First-principles data

| Formula | Symmetry | Functional | Remark | Result | experiment |
|---|---|---|---|---|---|
| antifluorite K2O | - | DFT (LDA) | - | a 6.182 Å | a = 6.44 Å (fluorite, X-ray diffraction) |
| rock-salt VN | - | DFT-r2SCAN | - | a 4.151 Å | a = 4.139 Å (powder) |
| ZnTm2S4 | Pnma | DFT-HSE06 | - | a 13.330 Å; length of lattice vector b 7.762 Å; lattice constant c 6.275 Å | a = 13.308, b = 7.769, c = 6.285 Å (diffraction, on the paper's own axes) |
| β-FeB | - | DFT-r2SCAN | - | a 5.492 Å; length of lattice vector b 2.924 Å; lattice constant c 4.047 Å | a = 5.501, b = 2.948, c = 4.06 Å (powder X-ray diffraction, on the paper's own axes) |
| ordered scheelite-type Mo2FeBi3O12 | - | DFT-PBEsol | - | a 16.843 Å; length of lattice vector b 11.582 Å; lattice constant c 5.268 Å; interaxial angle β 107.83 deg | - |
| natisite-type TiLi2GeO5 | - | PBE0 | - | a 6.591 Å; lattice constant c 4.451 Å | a = 6.611, c = 4.437 Å (X-ray powder diffraction) |
| NiLu | Pnma | B3LYP | - | a 6.999 Å; length of lattice vector b 4.115 Å; lattice constant c 5.354 Å | - |
| P2Se5 | P21/c | DFT-r2SCAN | - | a 7.063 Å; length of lattice vector b 21.169 Å; lattice constant c 5.968 Å; interaxial angle β 114.17 deg | - |
| RhGa3 | P42/mnm | optB86b-vdW | - | a 6.513 Å; lattice constant c 6.628 Å | a = 6.481, c = 6.527 Å (powder XRD) |
| wittichenite (Cu3BiS3) | - | DFT-PBEsol | it relaxed far from the starting structure | a 6.319 Å; length of lattice vector b 7.460 Å; lattice constant c 10.475 Å | a = 6.716, b = 7.723, c = 10.395 Å (diffraction, on the paper's own axes) |
| ScAlO3 perovskite | Pnma | r2SCAN+D4 | - | a 5.212 Å; length of lattice vector b 7.188 Å; lattice constant c 4.916 Å | a = 5.232, b = 7.204, c = 4.937 Å (diffraction, on the paper's own axes) |
| alpha-Sr3P2O8 | R-3m | DFT-r2SCAN | - | a 5.388 Å; lattice constant c 19.819 Å | a = 5.39, c = 19.79 Å |
| Ba2TiO4 | P21/c | r2SCAN+D4 | - | a 6.128 Å; length of lattice vector b 7.664 Å; lattice constant c 11.844 Å; interaxial angle β 117.49 deg | - |
| tetragonal scheelite BiVO4 | I41/a | MS2 | - | a 5.113 Å; lattice constant c 11.597 Å | a = 5.147, c = 11.722 Å (tetragonal scheelite type) |
| MnPb2O4 | P-421c | SCAN | - | a 12.836 Å; lattice constant c 5.123 Å | a = 12.773, c = 5.142 Å (diffraction) |
| InTe | Fm-3m | BLYP | - | a 6.495 Å | a = 6.154 Å (NaCl type, metastable, retained from high pressure, X-ray powder diffraction) |
| CsNO3-II | - | PBE0 | - | a 11.069 Å; lattice constant c 7.833 Å | a = 10.95, c = 7.716 Å (II (trigonal), 298 K) |
| Cu4YBa2O8 | Cmmm | BEEF-vdW | - | a 3.927 Å; length of lattice vector b 27.749 Å; lattice constant c 3.891 Å | a = 3.869, b = 27.201, c = 3.839 Å (diffraction, on the paper's own axes) |
| HgSb4S8 | C2/c | DFT-HSE06 | - | a 22.283 Å; length of lattice vector b 4.158 Å; lattice constant c 30.382 Å; interaxial angle β 103.35 deg | - |
| fct PtFe | - | RPBE | - | a 2.754 Å; lattice constant c 3.792 Å | a = 2.722, c = 3.7 Å (diffraction) |
| Laves phase CsBi2 | Fd-3m | PBE+D3 | - | a 9.678 Å | a = 9.746 Å (C15) |
| Li2SiO3 | Cmc21 | DFT-r2SCAN | - | a 9.354 Å; length of lattice vector b 5.364 Å; lattice constant c 4.665 Å | a = 9.36, b = 5.395, c = 4.675 Å (diffraction, on the paper's own axes) |
| Ta2Ba3Se9 | P21/c | rVV10 | - | a 7.445 Å; length of lattice vector b 12.522 Å; lattice constant c 17.805 Å; interaxial angle β 97.37 deg | a = 7.358, b = 12.374, c = 17.593 Å (monoclinic Ba3TM2Se9 type, 273 K, single-crystal XRD, on the paper's own axes) |
| B20 CoSi | P213 | RPBE | - | a 4.458 Å | a = 4.444 Å (cubic chiral B20 (FeSi type), single crystal, 300 K, single-crystal X-ray diffraction) |